Simulation summary

YAgCr2O8 in I-4 | r²SCAN | static permittivity behind the polarons: 14.6
CsCl-type TlBr in Pm-3m | r²SCAN | volume: 31.9 Å³ per atom [experiment: volume = 31.52 Å³/atom (diffraction)]
Na3RhSi in P4/nmm | r²SCAN | energy of formation: -0.35 eV per atom
YBe4Al8 in I4/mmm | r²SCAN | volume: 14.5 Å³ per atom
ordered Mg<sub>0.5</sub>Cd<sub>0.5</sub> in Pm-3m, No. 221 | r²SCAN | density: 5.42 g/cm³ | energy above competing phases: 18 meV/atom | cohesive energy: 1.48 eV/atom | states at Fermi level: 0.31 per eV per atom
Ga4P3SCl in Pnma | r2SCAN+D4 | density-of-states mass of the electrons: 3.02 mₑ | electrons' least distance to the next band, among the states near their edge: 0.00 eV | electron mass in the lightest direction: 0.47 mₑ | electron mass in the heaviest direction: 20.59 mₑ | electrons' distance to the next band at their edge: 0.00 eV | density-of-states mass of the holes: 0.68 mₑ
double perovskite La<sub>2</sub>MgSnO<sub>6</sub> | r²SCAN | static permittivity: 21.6 [experiment: static permittivity = 19.7 (powder, Hakki-Coleman microwave resonator)]
Cs<sub>6</sub>OS<sub>2</sub> in Fm-3m, No. 225 | r2SCAN+rVV10 | volume: 35.3 Å³ per atom
RbTl<sub>3</sub>Br<sub>3</sub>Cl in Pm-3m, No. 221 | r²SCAN | volume: 37.3 Å³ per atom
SrAlSnH in P3m1, temperature: 600, doping: 20 | a relaxation time of 10 fs in r2SCAN with spin-orbit coupling | peak power factor with electrons at 600 K for 10 fs: 49.6 μW/(cm K²) | peak power factor with holes at 600 K for 10 fs: 12.8 μW/(cm K²)
K<sub>2</sub>Ag<sub>3</sub>BH<sub>4</sub> in P-3, No. 147 | r2SCAN+rVV10 | energy of formation: -0.21 eV per atom
Cs<sub>2</sub>SrBr<sub>4</sub> in I4/mmm, No. 139 | r2SCAN+rVV10 | density: 3.61 g/cm³ | energy above competing phases: 46 meV/atom | cohesive energy: 3.53 eV/atom
ordered Sn<sub>0.5</sub>Ge<sub>0.5</sub>Se in Cm, No. 8 | HSE06 | calculated least direct gap: 0.33 eV
K2O2 in P-62m | r2SCAN+rVV10 | volume: 17.5 Å³ per atom [experiment: K2O2 (Cmce): volume = 19.10 Å³/atom (diffraction)]
Mg<sub>2</sub>Zr<sub>2</sub>S<sub>5</sub> in P-3m1, No. 164 | r²SCAN | energy of formation: -1.65 eV per atom
SnIF in Pnma, No. 62 | HSE06 | calculated least direct gap: 3.38 eV
lithium manganese(III) oxide in I4<sub>1</sub>/amd, No. 141 | r2SCAN+U | calculated band gap: 0.00 eV
bct-boron nitride | r2SCAN+D4 | lowest optical vibration: 249 cm⁻¹ | highest vibration at Γ, with the longitudinal shift: 1399 cm⁻¹ | total width of the hyperbolic ranges: 362 cm⁻¹
Zr<sub>3</sub>Nb<sub>2</sub>NiBi<sub>3</sub> in P6<sub>3</sub>/mcm, No. 193 | a learned potential, Reuss's bound at 300 K, on a structure that the potential relaxed and DFT didn't | Reuss bulk modulus at 300 K by a learned potential: 125.7 GPa
Li2V5Os in P-4m2 | r²SCAN | volume: 13.1 Å³ per atom
HP-bismuth oxide in P31c, No. 159 | r²SCAN | electronic permittivity: 6.69
K<sub>4</sub>ZnBeO<sub>4</sub> in I222, No. 23 | HSE06 | calculated band gap: 4.32 eV
Li<sub>3</sub>Au in Fm-3m, No. 225 | PBEsol | resistivity at 300 K of a square wire 8 nm wide: 38.9 μΩ cm
TiReTc<sub>2</sub> in Fm-3m, No. 225 | r²SCAN | density: 12.22 g/cm³ | energy above competing phases: 24 meV/atom | cohesive energy: 6.51 eV/atom | states at Fermi level: 0.68 per eV per atom
NaAgO<sub>2</sub> in Pnma, No. 62 | r2SCAN+rVV10 | Debye mean of the sound speeds: 2.67 km/s | highest sound speed in any direction: 6.67 km/s | lowest sound speed in any direction: 1.93 km/s | acoustic impedance of a polycrystal: 24.8 MRayl | least lattice thermal conductivity at 300 K by Cahill's model: 0.90 W/(m K)
Zr<sub>3</sub>C<sub>2</sub> in Fddd, No. 70 | a learned potential, Reuss's bound at 300 K, on a structure that the potential relaxed and DFT didn't | Reuss bulk modulus at 300 K by a learned potential: 165.5 GPa
CuInGe<sub>2</sub>P<sub>4</sub> in I-4, No. 82 | a calculation of effective masses (r2SCAN on HSE06's structure, without spin-orbit coupling) | distance from the holes' edge to the other spin's: 0.00 eV | mean mass of the heavier carrier in r2SCAN: 0.38 mₑ
CsVN<sub>2</sub> in Fd-3m, No. 227 | r2SCAN, averaged at 300 K | mean hole mass: 0.32 mₑ
Pd<sub>3</sub>ZnIn<sub>2</sub> in P-3m1, No. 164 | PBEsol | net moment: 0.00 μB per atom
LiCu3O2 in R-3m, temperature: 300, bands: hse06, carriers: holes, doping: 19 | perturbation theory (r2SCAN) | electronic permittivity, as AMSET was given it: 6.6
CuAu<sub>3</sub>S<sub>2</sub> in R-3m, No. 166 | r2SCAN+rVV10 | density: 8.67 g/cm³ | energy above competing phases: 76 meV/atom | cohesive energy: 3.67 eV/atom
RhPdGa in Pnma | r²SCAN | energy of formation: -0.55 eV per atom